Calculated properties

[vdW-DF3-opt2] Ag1 Cl6 Cs2 Ir1 (Fm-3m, No. 225): ΔEf = -1.3 eV/atom
[DFT-LDA] Mg1 Zr3 (Pmmn, No. 59): theoretical VBM–CBM gap = 0.0 eV
[DFT (PBEsol)] Al2 Ta1 Zn1 (I-4m2, No. 119): room-temperature resistivity = 14 μΩ·cm
[DFT (PBEsol)] Fr1 Li1 S1 (Cmcm, No. 63): transverse wave speed cT in a polycrystalline solid = 1.106 km/s, θD from elastic constants = 113.1 K
[DFT (PBEsol)] ordered Sc0.5Al0.5N (C2/m, No. 12): minimum optical phonon frequency ω_min at the Γ point (imaginary modes negative) = 217.6 cm^-1, direction-averaged lattice contribution to the thermal conductivity at 300 K = 12.77 W m⁻¹ K⁻¹, directionally averaged lattice thermal conductivity at 300 K without isotope scattering = 12.77 W m⁻¹ K⁻¹
[r2SCAN meta-GGA] Bi1 F6 Rh1 (R-3, No. 148): elastic stiffness constant C13 = 24.33 GPa, elastic stiffness constant C33 = 61.37 GPa, elastic stiffness constant C44 = 33.72 GPa, Poisson's ratio (Voigt–Reuss–Hill average) = 0.227, vL (polycrystal) = 2.840 km/s, transverse wave speed cT in a polycrystalline solid = 1.687 km/s
[HSE06 hybrid DFT] VTa3CN3 (P3m1): ΔEf = -1.0 eV/atom
[rev-vdW-DF2] Sc1 Sn1 Te3 (P-31m, No. 162): volume = 33 Å3/atom
[DFT (PBEsol)] BaCaSe2 (P63/mmc), on the lattice of BaCaS2: theoretical VBM–CBM gap = 1.3 eV
[DFT (PBEsol)] P1 Si1 Tl1 (R3m, No. 160): volume = 24 Å3/atom
[MS0] Hf3TaC2N2 (P4/mmm): ΔEf = -1.3 eV/atom
[DD-RSH-CAM+SOC] Ag2 O3 (Fdd2, No. 43), +3% uniaxial strain along [001]: theoretical minimum direct energy gap = 2.567 eV
[r2SCAN meta-GGA] GeS2 (Fdd2) (remark: doubtful: two programs disagree under PBEsol): lattice constant a = 11.18 Å, unit-cell edge length c = 7.934 Å [observed: a = 11.66, b = 22.34, c = 6.86 Å (diffraction, on the paper's own axes)]
[HSE06 hybrid DFT] Al2 Mo5 Ru1 (P-4m2, No. 115): theoretical VBM–CBM gap = 0.0 eV
[r2SCAN meta-GGA] B1 Mg3 N3 (P4/mmm, No. 123), started as Pmmm: energy relative to the P4/mmm phase = 0.00 meV per atom
[HSE06 hybrid DFT] antiperovskite Li3TeH: theoretical VBM–CBM gap = 3.7 eV
[GAM] Ag1 O2 Rb5 Te1 (P4/mmm, No. 123) (remark: doubtful): static k value = 8
[DD-RSH-CAM] Ba2 F6 Zn1 (P-3m1, No. 164): theoretical minimum direct energy gap = 12.19 eV
[HSE06 hybrid DFT] Pt3 Ta2 (I4/mmm, No. 139): ΔEf = -0.7 eV/atom
[r2SCAN+D3(BJ)-ATM] As1 Ba2 Bi1 O1 Sr2 (Imm2, No. 44): hole effective mass (harmonic mean over directions) = 0.312 m₀, alloy formation enthalpy from the I4mm parent compounds Sr4AsBiO and Ba4AsBiO = 13.54 meV per atom
[HISS] C4 Hf1 Mo3 (Cmmm, No. 65): θD from elastic constants = 708.0 K
[rMS-RPBEl] Lu3O4Br (P4/mmm): CBM effective mass = 0.37 m₀
[HSE06 hybrid DFT] Co1 Pt1 Ru1 W1 (Pmmm, No. 47), on the lattice of WRuCoNi: magnetic moment = 0.4 μB per atom
[HSE06 hybrid DFT] Bi3 In4 O12 Sb1 (Pm, No. 6): alloy formation enthalpy from the Pnma parent compounds BiInO3 and SbInO3 = 2.991 meV per atom
[PBEsol on HSE06 bands with spin–orbit coupling] wurtzite BeO, +1.2% uniaxial strain along [1-100]: electron mobility averaged over all directions at 300 K = 456.7 cm²/(V s), electron mobility along the stress direction at 300 K = 462.3 cm²/(V s), mean electron mobility transverse to the applied stress at 300 K = 453.9 cm²/(V s)
[PET-MAD-S 1.6 (machine-learned potential)] Al1 As3 B1 Ga1 (Imm2, No. 44): minimum optical phonon frequency ω_min at the Γ point (imaginary modes negative) = 90.28 cm^-1, direction-averaged lattice contribution to the thermal conductivity at 300 K = 40.19 W m⁻¹ K⁻¹, directionally averaged lattice thermal conductivity at 300 K without isotope scattering = 41.18 W m⁻¹ K⁻¹
[r2SCAN meta-GGA] Li1 Na1 Se2 Sr1 (P3m1, No. 156): maximum zone-centre phonon frequency ω_max of the modelled cell = 303.2 cm^-1, alloy formation enthalpy from the P-3m1 parent compounds Li2SrSe2 and Na2SrSe2 = 27.82 meV per atom
[PET-OMat-S (machine-learned potential)] In4Al2PSb5 (P3m1): volume = 33 Å3/atom
[HSE06 hybrid DFT] Ca1 S4 Te2 Zn5 (P3m1, No. 156): theoretical VBM–CBM gap = 1.1 eV
[PET-OMat-S (machine-learned potential)] CdGeN2 (R-3m): volume = 17 Å3/atom
[r2SCAN meta-GGA] O1 Rb2 Se2 Zn2 (C2/m, No. 12), +2% uniaxial strain along [100]: longest O–neighbour distance in the first coordination sphere = 1.901 Å, mean transverse strain ε_trans = -0.458 %
[MACE-MPA-0+D3(BJ) (machine-learned potential)] O6 S1 Sr1 Te1 (R3, No. 146): G_Hill = 4.17 GPa, VRH-averaged elastic modulus E = 11.42 GPa, elastic stiffness constant C11 = 24.25 GPa, elastic stiffness constant C12 = 13.09 GPa, elastic stiffness constant C13 = 7.61 GPa, elastic stiffness constant C33 = 27.44 GPa